HSE06 run on Fe2RuB3 (R32) finished: compression modulus = 329 GPa
PET-OMat-S (machine-learned potential) run on Mn₂FeCa₄C₅ (C2/m, #12) finished: formation enthalpy = 0.00 eV per atom
PBEsol+SOC run on RuNdAsO (P4/nmm, #129), (100)-oriented surface, 4.0 Å film finished: WF = 4.24 eV
r²SCAN run on ordered In₀.₄Al₀.₆P (I4̄m2, #119), Sn atom occupying a P lattice site (next to 4 In), 1 in 25 finished: unit-cell parameter a = 3.994 angstrom, unit-cell edge length c = 28.58 angstrom, doped-site bond distance d_avg, averaged over the 4 nearest neighbours = 2.711 angstrom, ΔV/V (per-atom volumes) = 1.345 %
rVV10 run on AsOF (P2₁, #4) finished: lattice constant b = 4.504 angstrom, unit-cell edge length c = 5.541 angstrom, cell angle beta (conventional cell) = 95.59 deg
r²SCAN run on anatase TiO₂ (I4₁/amd, #141), Zn atom occupying a Ti lattice site, 1 in 10 finished: unit-cell parameter a = 3.778 angstrom, unit-cell edge length c = 9.657 angstrom, doped-site bond distance d_avg, averaged over the 6 nearest neighbours = 2.040 angstrom, ΔV/V (per-atom volumes) = 0.777 %
r²SCAN run on NiPt₅Fe₄ (P4/mmm, #123), (101)-oriented surface, 10.6 Å film finished: surface energy = 2.10 J/m²
SevenNet-0 (machine-learned potential) run on VTi₂CN₂ (I4/mmm, #139) finished: formation enthalpy = -1.30 eV per atom
r²SCAN+D4 run on BiCuS₂ (Fdd2, #43), (010)-oriented surface, 9.7 Å film (remark: doubtful: the cells may differ in a second way, such as a distortion that only some of them made, so their differences needn't come from the stated change) finished: surface energy = 0.29 J/m²
LDA run on TaBiBa₂O₆ (C2/m, #12), Mg atom occupying a Bi lattice site, 1 in 4 finished: theoretical largest spacing between adjacent energy levels near the Fermi level = 2.520 eV, theoretical HOMO-LUMO energy gap ΔEHL = 0.000 eV [measured: TaBiBa2O6 (R-3): band gap 3.2 eV (film, 40 nm, optical absorption)]
r²SCAN run on Sc2Bi2Sb2Te9, neutral Sb-on-Sc antisite (site 1 of 2) in a sheet, 30-atom cell finished: geometric thickness (center to center of the outermost atoms) = 7.610 angstrom, mean outward NN displacement Δr around the defect = 0.116 angstrom, maximum change in position of a host atom = 0.175 angstrom
HISS run on Bi2Sb2S3Se3 (Pmc21) finished: theoretical direct gap Eg,dir = 1.786 eV, hole effective mass (harmonic mean over directions) = 0.703 m0
HSE06 run on Sn₃RuLa (I4mm, #107), (100)-oriented surface, 4.7 Å film (remark: doubtful) finished: density of states within about 0.2 eV of the Fermi energy = 0.346 states/eV per atom
PBEsol run on K2CdAsH (P21/m), In substituting for Cd, 1 in 8 finished: substitutional energy = 0.72 eV
MACE-MPA-0 (machine-learned potential) run on MnZr₂Hf₃ (Cmmm, #65) finished: Hill shear modulus = 43.60 GPa, Hill-averaged Young's modulus = 115.5 GPa, isotropic Poisson ratio (VRH) = 0.325, longitudinal sound velocity vl (polycrystalline) = 4.004 km s⁻¹, shear sound speed (polycrystalline) = 2.039 km s⁻¹, Debye temperature from elastic wave velocities = 249.0 K
PET-OMat-S (machine-learned potential) run on SrHfO3 (Cmcm), Gd substituting for Sr (4-fold site), 1 in 8 finished: substitutional energy = 0.05 eV
PET-OMat-S (machine-learned potential) run on WU₂ (I4/mmm, #139), neutral U vacancy defect, 27-atom cell, W-rich finished: formation enthalpy = 2.22 eV
r²SCAN+D3(BJ) run on Sn₄S₄TeSe₃ (Pm, #6) finished: density of states within about 0.4 eV of the Fermi energy = 0.073 states/eV per atom, formation energy referenced to the Pmc21 phases of SnSSe and SnSTe = 8.781 meV/atom
r²SCAN run on β-W, (311)-oriented surface, 5.9 Å film finished: WF = 4.44 eV [measured: W (bcc, Im-3m): work function 4.5 eV (single crystal, (311) face, probe-hole field emission microscopy)]
r²SCAN run on Ti3SiGe5 (C2) finished: avg. distance from Si to its 10 NNs = 2.742 angstrom, avg. distance from Ge to its 10 NNs = 2.755 angstrom
r²SCAN+D3(BJ) run on CePdAl3 (I4mm) finished: density of states within about 0.2 eV of the Fermi energy = 1.171 states/eV per atom
WC run on CdCuSi2P4 (I-4) finished: density of states within about 0.4 eV of the Fermi energy = 0.457 states/eV per atom
r²SCAN run on CaCs₂Cl₂I₂ (I4/mmm, #139), Te atom occupying an I lattice site, 1 in 10 finished: unit-cell parameter a = 5.488 angstrom, mean dopant–nearest-neighbour distance = 3.178 angstrom, ΔV/V (per-atom volumes) = 0.166 %
LDA run on SnPb₅Se₆ (Amm2, #38), 2D slab, 2 layers finished: theoretical energy gap = 0.94 eV
r²SCAN run on WB4 (Immm) finished: volume per atom = 8.5 Å^3/atom [measured: WB4 (P63/mmc): volume 7.42 Å³/atom (diffraction)]
HSE06 run on Ta3V3Si2 (R32) finished: volume per atom = 14.8 Å^3/atom
HSE12s run on Sr5Au2Ag (Fmmm) finished: density of states within about 0.4 eV of the Fermi energy = 0.579 states/eV per atom
PET-MAD-S 1.6+D3(BJ) (machine-learned potential) run on Al₂Ga₃SbN₃As₃ (P31m, #157) (remark: without LO-TO splitting) finished: highest optical phonon frequency at Γ = 651 cm-1
PET-MAD-S 1.6+D3(BJ) (machine-learned potential) run on Zn₂CdSSe₂ (I4̄m2, #119) (remark: without LO-TO splitting) finished: highest optical phonon frequency at Γ = 291 cm-1
HSE06 run on α-AuTi, Ag atom occupying an Au lattice site, 1 in 16 finished: substitutional energy = 0.79 eV
r²SCAN+D3(BJ) run on Al₃GaN₂As₂ (Pm, #6), Zn atom occupying an Al lattice site (site 1 of 3), 1 in 12 finished: substitutional energy = 1.09 eV
SG4 run on Al₂InAsSb₂ (Imm2, #44), (010)-oriented surface, 12.9 Å film finished: ionization energy = 4.75 eV